DFT results

compound, space group, case, measured, theory, remark, result
cubic HgF₂, -, at 6 GPa, "HgF2 (fluorite type, Fm-3m) at ambient pressure: a = 5.54 Å", r2SCAN, -, length of lattice vector a 5.471 Å; ρ_calc 9.678 g/cm3; average nearest-neighbour interatomic distance 2.369 Å; minimum distance from Hg to its nearest neighbors 2.369 Å; largest Hg–ligand distance in the first coordination shell 2.369 Å; volumetric strain -4.877 %
HT-LiCoO₂, -, -1% biaxial strain in the (10-10) plane, "unstrained LiCoO2 (R-3m): a = 2.813, c = 14.042 Å (powder, hydrothermal, 200 C, 150 nm platelets, XRD), density 5.1 g/cm³", PBEsol, -, length of lattice vector a 2.819 Å; lattice constant c 13.68 Å; ρ_calc 5.218 g/cm3; average nearest-neighbour interatomic distance 1.941 Å; minimum distance from Co to its nearest neighbors 1.901 Å; largest Co–ligand distance in the first coordination shell 1.910 Å
NbSiC₂, "P4̄m2, no. 115", -, -, PBEsol, -, length of lattice vector a 3.192 Å; lattice constant c 4.799 Å; ρ_calc 4.924 g/cm3; average nearest-neighbour interatomic distance 1.960 Å
NbFeAs, "F4̄3m, no. 216", -, -, PBEsol, -, length of lattice vector a 5.633 Å; ρ_calc 8.310 g/cm3; average nearest-neighbour interatomic distance 2.439 Å; average distance d_avg from As to the 4 nearest atoms 2.439 Å
cristobalite-type BAsO4, I-4, -, "a = 4.458, c = 6.796 Å, density 3.64 g/cm³", PBEsol, -, length of lattice vector a 4.513 Å; lattice constant c 6.806 Å; ρ_calc 3.588 g/cm3; average nearest-neighbour interatomic distance 1.513 Å; minimum distance from As to its nearest neighbors 1.714 Å; largest As–ligand distance in the first coordination shell 1.714 Å
K, Im-3m, -, a = 5.344 Å, PBEsol, doubtful, length of lattice vector a 5.211 Å; average nearest-neighbour interatomic distance 4.513 Å; average distance d_avg from K to the 8 nearest atoms 4.513 Å
ordered Si₀.₅Sn₀.₅, "P6₃mc, no. 186", +1.5% biaxial strain in the (0001) plane, -, r2SCAN, -, length of lattice vector a 4.302 Å; lattice constant c 6.956 Å; ρ_calc 4.374 g/cm3; average nearest-neighbour interatomic distance 2.621 Å; minimum distance from Si to its nearest neighbors 2.621 Å; largest Si–ligand distance in the first coordination shell 2.627 Å
rhombohedral Al₄C₃, "R3̄m, no. 166", +2.25% uniaxial strain along [0001], "unstrained Al4C3 (9R, R-3m): a = 3.33, c = 24.89 Å (X-ray diffraction); unstrained Al4C3 (hexagonal, R-3m): density 2.95 g/cm³ (298 K)", PBEsol, -, length of lattice vector a 3.330 Å; lattice constant c 25.55 Å; ρ_calc 2.923 g/cm3; average nearest-neighbour interatomic distance 1.984 Å; minimum distance from Al to its nearest neighbors 1.951 Å; largest Al–ligand distance in the first coordination shell 2.223 Å
ZrNCl, "R3̄m, no. 166", at 1.5 GPa, "ZrNCl (R-3m) at ambient pressure: a = 3.605, c = 27.672 Å (single crystal, single-crystal X-ray diffraction)", PBE+D3(BJ), -, length of lattice vector a 3.588 Å; lattice constant c 26.90 Å; ρ_calc 4.673 g/cm3; average nearest-neighbour interatomic distance 2.326 Å; minimum distance from Cl to its nearest neighbors 2.738 Å; largest Cl–ligand distance in the first coordination shell 3.053 Å
wurtzite MgSe, P63mc, -2% biaxial strain in the (0001) plane, "unstrained MgSe (halite type, Fm-3m): density 4.27 g/cm³; unstrained MgSe (hexagonal, P63mc): a = 4.145, c = 6.723 Å", PBEsol, -, length of lattice vector a 4.135 Å; lattice constant c 6.917 Å; ρ_calc 3.349 g/cm3; average nearest-neighbour interatomic distance 2.548 Å; minimum distance from Se to its nearest neighbors 2.548 Å; largest Se–ligand distance in the first coordination shell 2.568 Å
ordered ZnS₀.₅Se₀.₅, "P3m1, no. 156", -0.5% biaxial strain in the (0001) plane, -, PBEsol, -, length of lattice vector a 3.855 Å; lattice constant c 6.391 Å; ρ_calc 4.881 g/cm3; average nearest-neighbour interatomic distance 2.344 Å; minimum distance from Se to its nearest neighbors 2.403 Å; largest Se–ligand distance in the first coordination shell 2.441 Å
layered LiRhO2, R-3m, -2% biaxial strain in the (0001) plane, "unstrained LiRhO2 (R-3m): a = 3.018, c = 14.2 Å (powder)", PBEsol, -, length of lattice vector a 2.989 Å; lattice constant c 14.18 Å; ρ_calc 6.439 g/cm3; average nearest-neighbour interatomic distance 2.069 Å; minimum distance from O to its nearest neighbors 2.045 Å; largest O–ligand distance in the first coordination shell 2.141 Å